With r2SCAN, we obtain for Sc6AlN7 (Immm) a volume per atom of 11 Å³/atom. Experiment gives unstrained SnPS3 (P21/c) a volume of 22.66 Å³/atom (diffraction). Calculations on SnPS3 (R-3) (-1% uniaxial strain along [11-20]) with rVV10 yield a volume per atom of 25 Å³/atom. With PBEsol, we obtain for HfTi2GaB (P4/mmm) a volume per atom of 16 Å³/atom. Calculations on CoAl (cobalt aluminide) (P6/mmm) with SCAN yield a volume per atom of 14 Å³/atom.